* Sr3CaSi2S8 (space group P1): r²SCAN electronic permittivity 4.39, lowest optical vibration at Γ 62 cm⁻¹, highest vibration at Γ, with the longitudinal shift 580 cm⁻¹, mean frequency of the polar vibrations 88 cm⁻¹
* Ta2Ge (space group I4/mcm): r²SCAN+rVV10 volume 16.6 Å³ per atom
* Cs2AgMoCl6 (space group Fm-3m): HSE06 magnetic moment 0.00 μB per atom
* RbNbB2O6 (space group Cc): r²SCAN (remark: without LO-TO splitting) highest zone-center phonon 1432 cm⁻¹
* (AsI3)(PI3) (space group R3): r²SCAN+rVV10 depth of the polar well 95.5 meV per atom, barrier to reversing the polarisation 95.5 meV per atom
* MgNi2Sb (space group Fm-3m): r²SCAN magnetic moment 0.00 μB per atom
* HgTe2O5 (space group P21): r²SCAN+rVV10 density 7.10 g/cm³, energy above competing phases 78 meV/atom, cohesive energy 3.40 eV/atom
* thorium germanate (space group Cmcm): r²SCAN, of the electrons alone, at long wavelengths refractive index 1.909, birefringence 0.069; vs observed: ThGeO4 (I41/amd): refractive index = 1.954 (at 589 nm, along c, polarizing microscope)
* Tl3Ag2BiTe4 (space group C2/m): r²SCAN+rVV10 (remark: without LO-TO splitting) highest zone-center phonon 119 cm⁻¹
* anticotunnite caesium selenide: r²SCAN+rVV10 static dielectric constant 8.6
* CsZnSb2 (space group P21/c), temperature: 300: r²SCAN lattice thermal conductivity in its best direction at 300 K by the Boltzmann equation in r2SCAN 0.49 W/(m K), mean lattice thermal conductivity with one isotope of each element at 300 K by the Boltzmann equation in r2SCAN 0.34 W/(m K), mean width of the phonons, as a share of their frequency, in r2SCAN at 300 K 4.1 %, share of the lattice thermal conductivity that is tunnelling between modes in r2SCAN at 300 K 27 %, share of the heat-carrying phonons' scattering that is by four-phonon collisions at 300 K by the Boltzmann equation in r2SCAN 21 %, free path beyond which half of the heat is carried at 300 K by the Boltzmann equation in r2SCAN 7.3 nm
* calcium iodide (space group P-3m1): G0W0 with spin-orbit coupling computed band gap 5.78 eV; vs observed: band gap = 6.0 eV
* NaPb2SbS4 (space group Cm): r²SCAN+rVV10 computed band gap 1.27 eV
* Nb2Ni (space group I4/mcm), temperature: 300: self-consistent phonons (a learned potential corrected by PBEsol, on DFT's structure as the potential relaxed it when warm) lowest static frequency in the superlattice at 300 K by SCPH in a potential corrected to PBEsol 60 cm⁻¹, static frequency of the softest mode that doubles the cell at 300 K by SCPH in a potential corrected to PBEsol 77 cm⁻¹, static frequency of the lowest optical mode at Γ at 300 K by SCPH in a potential corrected to PBEsol 111 cm⁻¹, anharmonicity σ, with zero-point motion, at 300 K by SCPH in a potential corrected to PBEsol 0.15, volume at 300 K by SCPH in a potential corrected to PBEsol 15.35 Å³ per atom, vibrational free energy at 300 K by SCPH in a potential corrected to PBEsol -15.1 meV per atom
* SrNiGe3 (space group I4mm): r²SCAN phonon-limited resistivity at 300 K along the best direction in r2SCAN 17.77 μΩ cm, ratio of the highest to the lowest resistivity by direction in r2SCAN 1.55, phonon-limited resistivity at 77 K by Ziman's formula 3.26 μΩ cm, rise of the phonon-limited resistivity with temperature at 300 K in r2SCAN 0.36 % per K, Drude lifetime of the electrons at 300 K in r2SCAN 10.5 fs, plasma energy in r2SCAN 4.82 eV
* YPd3Be2 (space group P6/mmm): r²SCAN volume 14.9 Å³ per atom
* ReAlSi (space group I4mm): r²SCAN mean linear thermal expansion at 300 K in the full quasi-harmonic approximation by r2SCAN 6.6 10⁻⁶/K, share of the positive part of the expansion at 300 K that modes with a negative Grüneisen parameter cancel, by r2SCAN 0.0 %
* VMnGe (space group F-43m): r²SCAN formation energy -0.05 eV per atom
* Rb2Pd2PbSn (space group Pm): PBEsol formation energy -0.30 eV per atom
* silver(I) iodide (space group Pc): r²SCAN+D4 electron effective mass 0.26 electron masses; vs observed: AgI (phase not stated): electron mass = 0.53 m_e (weighted average over directions)
* rubidium calcium bromide (space group Pnma): r²SCAN electronic permittivity 2.86
* antiperovskite Sc3PbB: r²SCAN magnetic moment 0.00 μB per atom
* KCo2O4H (space group P-3m1): r²SCAN magnetic moment 0.00 μB per atom
* CrPTe3 (space group C2/m): r²SCAN+rVV10 formation energy -0.15 eV per atom